Simulation summary

[PBE] ordered CdS₀.₅Te₀.₂₅Se₀.₂₅ (I4̄2m, tetragonal): hole mass (harmonic mean over directions) = 0.174 m_e
[AM05] Sr₂ScReO₆ (Fm3̄m, cubic): density of states within about 0.4 eV of the Fermi level = 0.402 states/eV per atom
[SevenNet-l3i5 (machine-learned potential)] In3PAs2 (Imm2): volume = 29 Å³/atom
[r2SCAN] Bi2Se2Te, sheet, two layers, turned 180°, Se over Se: ionization potential = 6.0 eV
[PBE+D3] Cd₂PCl, ultrathin sheet, parallel-stacked bilayer, Cd on top of Cd (remark: doubtful): work function = 4.6 eV
[PBE+D3(BJ)] ordered Sn₀.₅Ge₀.₅SSe (P3m1, trigonal), 2/2 SL: bulk modulus = 37 GPa
[SevenNet-0 (machine-learned potential)] SnSb (P6/mmm, hexagonal), 1/1 SL: volume = 29 Å³/atom [lab value: SnSb (Fm-3m): volume = 28.79 Å³/atom (diffraction)]
[PBEsol] NaLaTi2O6 (P4/mmm): formation energy = -3.2 eV/atom
[PBEsol] PdRh (R-3m), 1 + 1 superlattice: volume = 14 Å³/atom
[PBEsol] ordered Zn₀.₅Cd₀.₅S₀.₅Te₀.₂₅Se₀.₂₅ (Fmm2, orthorhombic), 1/1 SL: volume = 25 Å³/atom
[PBEsol] ordered Sc₀.₅Al₀.₂₅In₀.₂₅N (Pmma, orthorhombic), 2/2 SL: volume = 11 Å³/atom
[HSEsol] LaGdPt₂Bi₂ (P4̄m2, tetragonal), 1/1 SL: largest spin moment on one atom = 6.930 μB
[MS2] ordered Na₀.₅Li₀.₅Ta₀.₅Nb₀.₅O₃ (R3, rhombohedral), 1/1 SL: electron effective mass = 1.28 m_e
[PBE+D3(BJ)] Sb2SSeTe, sheet, two layers, parallel, Te over Sb (remark: doubtful): electron affinity = 5.5 eV
[PBEsol] hcp Mg (P6₃/mmc, hexagonal): density of states within about 0.4 eV of the Fermi level = 0.407 states/eV per atom
[PBE] Cd₂AsCl (P3m1, trigonal): formation energy = -0.4 eV/atom